First-principles data

According to SCAN, Ge2 N4 Sn1 (No. 11) (remark: doubtful) has a hole mass (harmonic mean over directions) of 5.300 m_e. According to GGA-PBEsol, the (110) surface of Mn2NiZn (P4/mmm) (4.1 Å film) has a density of states within about 0.2 eV of the Fermi level of 0.659 states/eV per atom, a spin polarisation near the Fermi level of -23.79 % and a largest spin moment on one atom of 3.503 μB. At the GGA-PBEsol level, a (110)-oriented surface of Ag1 Al2 Cu1 (No. 99) (film thickness 9.9 Å) shows a mean distance to the nearest neighbour of 2.629 Å, a distance between the film's outermost nuclei of 8.191 Å and a shortest distance between two atoms of 2.441 Å. According to GGA-PBEsol, a (010)-oriented surface of Al4 Ta1 Ti1 (No. 38) (film thickness 5.9 Å) (remark: doubtful: it includes the strain energy of another functional's geometry) has a surface energy of 1.98 J/m². At the HSE06@PBE level, R-Nb2O5 shows a calculated band gap of 4.28 eV. Measurements on Nb2O5 (Pbam) find a band gap of 3.35 eV (powder, diffuse reflectance). At the PBE+D3 level, the (111) surface of Au3Cu (Pm-3m) (11.5 Å film) (remark: doubtful: it includes the strain energy of another functional's geometry) shows a surface energy of 1.66 J/m². According to r2SCAN+rVV10, a (0001)-oriented surface of Co3 Si1 (No. 194) (film thickness 7.8 Å) has a surface energy of 2.79 J/m². According to r²SCAN, a neutral H interstitial in Ru (Fm-3m) (27-atom cell) has a largest shift of a host atom of 0.038 Å. According to PBE+D3(BJ), C substituting for N (site 1 of 2) in beta-Si3N4 (P63/m) (3.12% C) has a net spin moment of the cell of 1 μB and a largest spin moment on one atom of 0.772 μB. According to GGA-PBE, Ga5PAs4 (R3m) has a volume of 23.1 Å³ per atom. At the HSE level, the (111) surface of diamond cubic Si (Fd-3m) (15.8 Å film, hydrogen-capped) shows a calculated band gap of 1.57 eV. In experiments on bulk Si (Fd-3m), the band gap is 1.11 eV (300 K). According to GGA-PBEsol, a (100)-oriented surface of Al1 In2 N1 Sb2 (No. 119) (film thickness 8.2 Å) has a density of states within about 0.2 eV of the Fermi level of 0.159 states/eV per atom. According to GGA-PBE, a (100)-oriented surface of Ge2 Pb1 Si1 (No. 31) (film thickness 4.2 Å) has a mean distance to the nearest neighbour of 2.555 Å, a distance between the film's outermost nuclei of 2.886 Å and a shortest distance between two atoms of 2.410 Å. At the HSE06@PBE level, a nanosheet of In1 Te1 (No. 160) (3 ML) (remark: doubtful) shows an electron affinity of 3.94 eV. At the r²SCAN level, NaLi3H8O4Cl4 (C2/m) (remark: doubtful) shows a hole mass (harmonic mean over directions) of 1.747 m_e. At the DFT-LDA level, ordered In0.5Ga0.5S (No. 160) shows a bulk modulus of 36 GPa. At the r²SCAN level, phosphorus replacing sulfur (PS) (next to 6 Mo) in C1 Mo1 S1 Ti1 (No. 187) (12.5% P-doped) shows a density of states within about 0.4 eV of the Fermi level of 0.451 states/eV per atom. According to PBEsol+D3(BJ), the (100) surface of HgZnF4 (Cmmm) (7.0 Å film) has a calculated smallest direct gap of 2.196 eV. According to DFT-LDA, a (010)-oriented surface of beta-Ga2Se3 (film thickness 18.0 Å) has an electron affinity of 4.51 eV. According to GGA-PBEsol, a (11-20)-oriented surface of WC-type VN (No. 187) (film thickness 9.5 Å) has a work function of 4.15 eV. Experimentally, VN (Fm-3m) has a work function of 3.56 eV. At the r²SCAN level, a nanosheet of As1 Br3 I3 Sb1 shows a calculated band gap of 3.03 eV. According to TPSS, the (100) surface of Mg2SnSiN4 (I-4) (11.8 Å film) has an electron affinity of 4.97 eV. According to WC, boron replacing oxygen (BO) (4-fold site) in F1 K1 Nb4 O5 (No. 123) (20% B-doped) has a density of states within about 0.4 eV of the Fermi level of 0.421 states/eV per atom. According to GGA-PBE, a (110)-oriented surface of Pt1 Ti2 Zn1 (No. 99) (film thickness 9.1 Å) has a work function of 4.33 eV.